DFT results

Calculations on FrScSe2 in P6_3/mmc with PET-MAD-S 1.6 (machine-learned potential) yield a volume of 30 Å³ per atom.
Calculations on Ga4P2SbAs in Pm with LDA yield a volume of 22 Å³ per atom.
With SevenNet-l3i5 (machine-learned potential), we obtain for Pt8Sn in I4/mmm a volume of 16 Å³ per atom.
With MACE-MPA-0 (machine-learned potential), we obtain for M'-type LuTaO4 (remark: doubtful: this method may have relaxed the cell to another structure than the given one) a volume of 13 Å³ per atom. Experimentally, LuTaO4 (P2/c) has a volume of 11.92 Å³/atom (diffraction).
Calculations on V8Co in I4/mmm with r²SCAN yield a volume of 13 Å³ per atom.
With r²SCAN, we obtain for HfNiSi2 in P4/nmm a volume of 15 Å³ per atom.
With PET-OMat-S (machine-learned potential), we obtain for CoPS in Pmn21 a volume of 14 Å³ per atom.
Calculations on TiHf8 in P6/mmm with PET-OMAD-S (machine-learned potential) yield a volume of 21 Å³ per atom.
With GGA-PBEsol, we obtain for MgCd3Zn2Te6 in Cm a volume of 32 Å³ per atom.
Calculations on Sc4Rh3Cu in P4/mmm with SevenNet-l3i5 (machine-learned potential) yield a volume of 17 Å³ per atom.
Calculations on LaYFe2CSi2 in Cm with PET-OMat-S (machine-learned potential) yield a volume of 17 Å³ per atom.
Calculations on FrYO2 in P6_3/mmc with r²SCAN+D3(BJ) yield a volume of 19 Å³ per atom.
With SOGGA11, we obtain for ScAgSnS4 in Imma a volume of 23 Å³ per atom.
With HSE, we obtain for ZnInPSe in R3m a volume of 25 Å³ per atom.
Calculations on La2YScO6 in P2_1/c with SevenNet-0 (machine-learned potential) yield a volume of 15 Å³ per atom.
With r²SCAN, we obtain for Be6Mn8Si6O24SeS in P23 (remark: not the ground state) a volume of 12 Å³ per atom.